DFT results

HSE06+D3 run on CuLuS₂ (P3m1) finished: volume = 19.0 Å³/atom; vs lab value: CuLuS2 (Pnma): volume 20.06 Å³/atom (diffraction)
DFT-r2SCAN run on Al₇Co₂Fe₂ (C2/m) finished: volume = 13.2 Å³/atom
DFT-r2SCAN run on As₂Fe₂K (I4/mmm) finished: volume = 21.6 Å³/atom
r2SCAN+rVV10 run on Al₂Ca₂Se₅ (P3̄m1) finished: volume = 25.7 Å³/atom
DFT-HSE06 run on Ga₂SnTe (P4̄m2) finished: volume = 30.2 Å³/atom
HSE06+D3 run on AlGeTe₃ (P3̄1m) finished: volume = 27.7 Å³/atom
r2SCAN+rVV10 run on LiBa4Ag3 (Pmm2) finished: volume = 36.8 Å³/atom
DFT-r2SCAN run on HfNdO₆Sb (P312) finished: volume = 14.0 Å³/atom
DFT-r2SCAN run on AlNi₃O₆ (P3̄m1) finished: volume = 9.8 Å³/atom
DFT-r2SCAN run on S₃Sc₄ (I4̄3d) finished: volume = 16.8 Å³/atom
DFT-r2SCAN run on Ga₃Mg₂Mn (R3̄m) finished: volume = 16.9 Å³/atom
r2SCANh run on AsCdInS (Pca2₁) finished: volume = 26.8 Å³/atom
DFT-PBEsol run on InLa₂Sb₄ (P4̄m2) finished: volume = 29.7 Å³/atom
DFT-HSE06 run on Ag2HgSiTe2Se2 (C2) finished: volume = 28.7 Å³/atom
DFT-r2SCAN run on AgCa₃Zn (P2₁/m) finished: volume = 29.0 Å³/atom
DFT-r2SCAN run on SrCu9Zn2 (I41/amd) finished: volume = 14.0 Å³/atom
r2SCAN0 run on Ba₂O₄Si (I4/mmm) finished: volume = 13.7 Å³/atom; vs lab value: Ba2O4Si (Pnma): volume 15.84 Å³/atom (diffraction)
DFT-r2SCAN run on Hf₅N₈Sc₃ (R3̄m) finished: volume = 11.5 Å³/atom
rev-vdW-DF2 run on Bi₂S₄Sn (R3̄m) finished: volume = 25.7 Å³/atom
r2SCAN+rVV10 run on ordered CdTe₀.₂₅S₀.₇₅ (Pmn2₁) finished: volume = 27.2 Å³/atom
DFT-r2SCAN run on SSc₃Se₂ (Immm) finished: volume = 19.5 Å³/atom
HSE06+D3 run on S₂Sb₂Te (R3̄m) finished: volume = 25.6 Å³/atom
r2SCAN+rVV10 run on In₂MgN₂ (R3̄m) finished: volume = 14.4 Å³/atom
DFT-r2SCAN run on Al₂CrTi₃ (P3̄m1) finished: volume = 15.8 Å³/atom